PBE0 run on terbium iron garnet (Tb3Fe5O12) (remark: 4f levels left out) finished: calculated energy band gap = 3.9 eV
revPBE run on molybdenum (Mo) [Im-3m] finished: isotropic shear modulus = 116 GPa, Young's modulus (isotropic average) = 303 GPa, isotropic Poisson ratio ν = 0.301, elastic tensor component C11 = 453 GPa, elastic tensor component C12 = 154 GPa, elastic tensor component C13 = 154 GPa [observed: shear modulus = 125.1 GPa (ultrasonic interferometry), Young's modulus = 325 GPa (bcc, 298 K), Poisson's ratio = 0.293 (bcc), C11 = 460 GPa (bcc), C12 = 173 GPa (bcc)]
vdW-DF2 run on α-quartz-type GaAsO4 [P3121] finished: lattice parameter along the a axis = 5.108 Å, unit-cell edge length c = 11.751 Å [observed: a = 5 Å (low quartz type)]
r2SCAN+rVV10, corrected for spin-orbit coupling run on CeRu4Sb12 [Im-3] finished: formation energy per atom = -0.4 eV/atom
GGA-PBE run on α-Al2O3 [R-3c] finished: vL = 10.5 km s⁻¹, shear wave velocity = 6.14 km s⁻¹, θD = 980 K [observed: longitudinal speed of sound = 11.1 km/s (sapphire, single crystal), transverse speed of sound = 6360 m/s (ceramic, sample density 3.80 g/cm3), Debye temperature = 990 K (sapphire, 298 K)]
HSE06 run on monoclinic GeP [C2/m] (remark: it relaxed far from the starting structure) finished: lattice parameter along the a axis = 17.300 Å, lattice parameter b = 3.625 Å, unit-cell edge length c = 10.067 Å, β = 111.21 deg [observed: a = 15.14, b = 3.638, c = 9.19 Å (on the paper's own axes)]
r²SCAN run on Nowotny–Juza lithium zinc nitride finished: energy required to separate the solid into free neutral atoms = 3.00 eV/atom
rVV10 run on defect stannite In2HgTe4 finished: bulk modulus B = 28 GPa [observed: bulk modulus = 29.9 GPa (defect stannite, single crystal, 77 K, ultrasonic)]
revPBE+D3 run on beta-manganese sulfide (remark: D3 may have made this false) finished: formation energy per atom = -0.9 eV/atom [observed: formation enthalpy = -47.6 kcal/mol (β, sphalerite, 298 K)]
r2SCAN0 run on cubic potassium manganese fluoride finished: calculated energy band gap = 6.4 eV
B3LYP run on CuCrO2 [R-3m] finished: highest Γ-point phonon frequency including LO-TO splitting = 750 cm^-1
revPBE run on A15 Mo3Ga [Pm-3n] finished: lattice parameter along the a axis = 4.983 Å [observed: a = 4.938 Å (45 K, diffraction)]
optB88-vdW run on A15 Nb3Pb [Pm-3n] finished: formation energy per atom = 0.1 eV/atom [observed: formation enthalpy = -41.6 kJ/mol (high-temperature direct synthesis calorimetry)]
AM05 run on cubic lanthanum oxide finished: mean atomic volume = 18 A^3/atom [observed: volume = 18.62 Å³/atom (diffraction)]
r2SCANh run on sursassite Mn2Al3Si3O14H3 finished: calculated energy band gap = 4.8 eV
HSE06 run on monoclinic B2S3 [P21/c] finished: calculated energy band gap = 3.5 eV [observed: B2S3 (phase not stated): band gap = 3.7 eV]
r2SCANh run on lanthanum sulfide (La2S3) [Pnma] finished: mean atomic volume = 25 A^3/atom [observed: volume = 25.78 Å³/atom (diffraction)]
AM05 run on CoCO3 [R-3c] finished: mean atomic volume = 9 A^3/atom [observed: volume = 9.37 Å³/atom (diffraction)]
HSE06 run on half-Heusler CoZrSb finished: elastic tensor component C33 = 307 GPa, elastic tensor component C44 = 77.1 GPa, elastic tensor component C66 = 77.1 GPa
GGA-PBEsol run on Ga4Mn [Im-3m] (remark: in its own antiferromagnetic order) finished: total magnetic moment per atom = 0.0 μB/atom
GGA-PBEsol run on MnB4 [P21/c] finished: isotropic shear modulus = 249 GPa, Young's modulus (isotropic average) = 581 GPa, isotropic Poisson ratio ν = 0.166, elastic tensor component C11 = 550 GPa, elastic tensor component C12 = 94.9 GPa, elastic tensor component C13 = 113 GPa
revPBE run on skutterudite Fe4CeP12 finished: calculated minimum direct band gap = 0.49 eV [observed: band gap = 0.13 eV (filled skutterudite, single crystal, fit to activated behaviour)]
rVV10 run on RuB2-type osmium diboride finished: mean atomic volume = 9 A^3/atom [observed: volume = 9.18 Å³/atom (diffraction)]
GGA-PBEsol run on ZnTm2BaO5 [Pnma] finished: formation energy per atom = -3.0 eV/atom
optB88-vdW run on beta-triniobium octabromide finished: formation energy per atom = -1.0 eV/atom
LAK run on Ti2GeC MAX phase [P6_3/mmc] finished: vL = 7.56 km s⁻¹, shear wave velocity = 4.57 km s⁻¹, θD = 631 K [observed: Debye temperature = 728 K (211 MAX phase, from elastic constants)]
rVV10 run on MnSO4 [Cmcm] finished: calculated energy band gap = 2.1 eV
revPBE+D3 run on B2 zirconium cobalt [Pm-3m] finished: mean atomic volume = 16 A^3/atom [observed: volume = 16.29 Å³/atom (diffraction)]
GGA-PBE run on B2 nickel monoaluminide [Pm-3m] finished: isotropic shear modulus = 72.4 GPa, Young's modulus (isotropic average) = 189 GPa, isotropic Poisson ratio ν = 0.304, elastic tensor component C11 = 208 GPa, elastic tensor component C12 = 137 GPa, elastic tensor component C13 = 137 GPa [observed: shear modulus = 71.5 GPa (B2, 298 K), Young's modulus = 206 GPa (B2), Poisson's ratio = 0.31 (CsCl type (B2)), C11 = 211.5 GPa (B2), C12 = 135.4 GPa (single crystal)]
GGA-PBE run on SnGa4Se7 [Pc] finished: lattice parameter along the a axis = 7.733 Å, lattice parameter b = 6.841 Å, unit-cell edge length c = 13.343 Å, β = 106.29 deg [observed: a = 7.577, b = 6.666, c = 13.023 Å (293 K, X-ray diffraction, on the paper's own axes)]
PBE0 run on Pb3Sc5 [P6_3/mcm] finished: formation energy per atom = -0.6 eV/atom [observed: formation enthalpy = -490 kJ/mol (give or take 0.03, by direct synthesis calorimetry)]
MS2 run on rock-salt YbS [Fm-3m] finished: Γ-point TO mode frequency = 242 cm^-1 [observed: zone-centre TO phonon = 195 cm⁻¹ (300 K)]